DFT results

At the OFR2 level, In3AsSb2 [P-4m2] shows a calculated band gap of 0.00 eV.
At the M06-2X level, Li2Be2PSb [P4mm] shows a calculated band gap of 2.99 eV.
At the HISS level, PbZn2SeTe2 [P3m1, trigonal] shows a calculated band gap of 0.00 eV.
According to HISS, AlInNb2O8 [P2] has a calculated band gap of 5.79 eV.
At the r²SCAN level, Ta3GaC2 [P6_3/mmc, hexagonal] shows a calculated band gap of 0.00 eV.
According to GW (G₀W₀@HSE06), Na2ScO6Cl [R-3, rhombohedral] has a calculated band gap of 4.36 eV.
At the HSE level, Ga2Al2N3As [P3m1, trigonal] shows a calculated band gap of 0.00 eV.
According to HISS+SOC, NaLi2BiBr6 [R-3, rhombohedral] ((0001) plane strained biaxially by +2.25%, remaining dimensions unchanged) has a calculated band gap of 3.51 eV.
According to HSE, ordered In2Se2.5S0.5 [Pm, monoclinic] has a calculated band gap of 1.59 eV.
According to r2SCAN0+SOC, ZnMoO4 [P2/c] has a calculated band gap of 4.54 eV. In experiments on ZnMoO4 (P2/c), the band gap is 3.22 eV (wolframite).
According to r²SCAN, aluminum monoxide [Immm, orthorhombic] (keeping the GaO lattice) has a calculated band gap of 2.72 eV.
According to HSEsol, HfZrRu2Sb2 [P-4m2] (+2.4% uniaxial strain along [110]) has a calculated band gap of 0.00 eV.
At the HSE level, AgYAl4 [Immm] (on the lattice of MgYAl4) shows a calculated band gap of 0.00 eV.
At the LDA (VWN) level, zirconium ditelluride [Fd-3m, cubic] shows a calculated band gap of 0.00 eV.
According to HISS, nickel selenide [Fm-3m, cubic] (remark: doubtful: a missing or small moment may come from starting with too little spin, or none) has a calculated band gap of 0.00 eV.
According to TPSSh, PbSbO2Br [Cmcm, orthorhombic] has a calculated band gap of 2.58 eV. When PbSbO2Br (alloy, I4/mmm) is measured, the band gap is 2.67 eV (UV/Vis diffuse reflectance).
According to HSE, Cu2GaScTe4 [I-4, tetragonal] (keeping the Cu2GaAlTe4 lattice) has a calculated band gap of 1.48 eV.
At the HSE level, Mg3Au2Zn [Cmmm] shows a calculated band gap of 0.00 eV.
At the BEEF-vdW level, WCu2 [P6/mmm, hexagonal] (keeping the TiCu2 lattice) shows a calculated band gap of 0.00 eV.
According to HSE, Na2Mg2PAs [P4mm, tetragonal] has a calculated band gap of 2.10 eV.
At the r2SCANh level, ZnHg3TeSe3 [Cm] shows a calculated band gap of 0.36 eV.
At the HSE level, CsCdTlCl6 [P312, trigonal] ((0001) plane strained biaxially by +1.5%, remaining dimensions unchanged) shows a calculated band gap of 3.40 eV.
At the MN12-L level, Ba5MgS6 [C2/m, monoclinic] shows a calculated band gap of 2.31 eV.
At the HISS level, NiAs-type TiSe [P63/mmc] shows a calculated band gap of 0.00 eV.
At the HSE level, CsAcTeSe [R3m, rhombohedral] (uniaxially strained by +1% along [11-20]) shows a calculated band gap of 2.75 eV.
At the GW (G₀W₀@PBEsol) level, A15 vanadium-gallium shows a calculated band gap of 0.00 eV. In experiments on it, the band gap is 0 eV (β, Cr3Si type, a metal, no gap).
According to r²SCAN, wurtzite Si0.5Ge0.5 [P6_3mc, hexagonal] (+1.2% isotropic strain within the (0001) plane) has a calculated band gap of 0.56 eV. Measurements on Si0.5Ge0.5 (alloy, amorphous) find an optical gap of 1.43 eV (film, hydrogenated a-Si,Ge:H, about 50 at.% Ge, magnetron sputtered, Tauc plot).
According to HSE06+D3, HP1-silicon disulfide [P2_1/c, monoclinic] (at p = 2 GPa) has a calculated band gap of 3.90 eV.
According to LAK, AuSbSe2 [R-3m, rhombohedral] has a calculated band gap of 0.00 eV.
According to HISS+SOC, ordered Sr0.5Ca0.5Se3 [P-4, tetragonal] (keeping the SrCaS6 lattice) has a calculated band gap of 2.02 eV.
According to HSE, lanthanum niobate [P2/c, monoclinic] (keeping the LuNbO4 lattice) has a calculated band gap of 5.17 eV. Experiment gives LaNbO4 (C2/c) an optical gap of 4.35 eV (from a fit that allows for excitons, at an unstated temperature, by diffuse reflectance, on a powder).
At the HSE level, TiTaSi [P4/nmm, tetragonal] shows a calculated band gap of 0.00 eV.